Computed values

Q: What does rev-vdW-DF2 give for HfGeTe4 (space group Cmc2_1)?
A: The cell volume per atom is 29.3 Å³ per atom.
As measured, it has a volume of 29.03 Å³/atom (290 K, diffraction).